Computed values

formula; symmetry; theory; remark; result; experiment
tetragonal SrC₂; -; LAK; -; "a-axis length 4.123 Å; lattice constant c 6.839 Å"; a = 4.11 Å
otavite (CdCO3); R-3c; revPBE; -; "a-axis length 5.034 Å; lattice constant c 16.988 Å"; a = 4.92, c = 16.296 Å (X-ray powder diffraction)
chalcopyrite CdSnAs₂; -; vdW-DF3-opt2; -; "longitudinal wave velocity v_l 3.83 km s⁻¹; transverse sound velocity 2.03 km s⁻¹; Debye characteristic temperature 218 K"; transverse speed of sound = 2.06 km/s, Debye temperature = 223 K (from elastic constants)
monoclinic ZnWO₄; -; GGA-PBEsol; of the electrons alone, at long wavelengths; "refractive index n 2.33; double refraction 0.166"; refractive index = 2.2
ScAu₂; I4/mmm; r²SCAN; -; "a-axis length 3.541 Å; lattice constant c 8.755 Å"; a = 3.508, c = 8.725 Å (MoSi2 type)
zinc-blende AlSb; -; r2SCANh; without LO-TO splitting; ω_max(Γ) 318 cm⁻¹; highest zone-centre phonon = 319 cm⁻¹ (infrared reststrahlen reflectivity)
Heusler Pd₂HfGa; -; r2SCAN+rVV10; -; cohesive energy 5.41 eV atom⁻¹; -
ordered Ba₀.₆Sr₀.₄TiO₃; C2/m; r2SCAN+rVV10; -; cohesive energy 6.61 eV atom⁻¹; -
KH₃Se₂O₆; Pbcn; r²SCAN; -; cohesive energy 3.58 eV atom⁻¹; -
alpha-Al₂O₃; -; r²SCAN; -; "a-axis length 4.759 Å; lattice constant c 12.995 Å"; a = 4.76, c = 12.991 Å (hexagonal, single crystal)
CsCl-type TlI; -; BEEF-vdW; "too near zero to be told from an imaginary frequency; without LO-TO splitting"; ω_max(Γ) 20 cm⁻¹; zone-centre TO phonon = 52 cm⁻¹ (CsCl type)
C15 HfZn2; Fd-3m; r2SCAN0; -; spin moment of hafnium 0.70 Bohr magnetons; -
Sm₂Ti₂O₅S₂; I4/mmm; PBE0; -; "a-axis length 3.802 Å; lattice constant c 23.075 Å"; a = 3.819, c = 22.964 Å (diffraction)
TlGaTe₂; I4/mcm; revPBE; -; "longitudinal wave velocity v_l 2.10 km s⁻¹; transverse sound velocity 1.15 km s⁻¹; Debye characteristic temperature 114 K"; Debye temperature = 155 K (TlSe type)
RbCu₂VS₄; Ama2; B3LYP; -; calculated minimum vertical gap between the valence and conduction bands 2.60 eV; band gap = 1.45 eV (optical measurement)
orthorhombic BaBr2; Pnma; LAK; -; volume 35.4 Å^3/atom; volume = 33.90 Å³/atom (diffraction)
orthorhombic LaGaO₃; -; GGA-PBEsol; -; volume 11.8 Å^3/atom; volume = 11.74 Å³/atom (diffraction)
EuVO₄; I4₁/amd; r2SCAN+D3; -; "a-axis length 7.223 Å; lattice constant c 6.349 Å"; a = 7.21, c = 6.36 Å (powder XRD)
rock-salt YbTe; -; GGA-PBE; -; E_f -1.51 eV atom⁻¹; -
stannite Cu₂ZnSnSe₄; -; revPBE; the same as without the splitting, since it is a metal in revPBE; highest zone-center phonon frequency with LO-TO splitting 208 cm⁻¹; -
Gd₃Ga₅O₁₂; Ia3̄d; rev-vdW-DF2; in its own antiferromagnetic order; magnetic moment 0.00 μB/atom; -
AlB2-type ZrB2; P6/mmm; HSE06+D3; -; "a-axis length 3.126 Å; lattice constant c 3.483 Å"; a = 3.17 Å (AlB2 type)
rock-salt SrSe; Fm-3m; r²SCAN; -; long-wavelength transverse optical (TO) phonon frequency 135 cm⁻¹; zone-centre TO phonon = 141 cm⁻¹
rhombohedral B₄C; R3̄m; r2SCANh; of the electrons alone, at long wavelengths; "refractive index n 2.72; double refraction 0.265"; refractive index = 3.231 (trigonal, at 589 nm)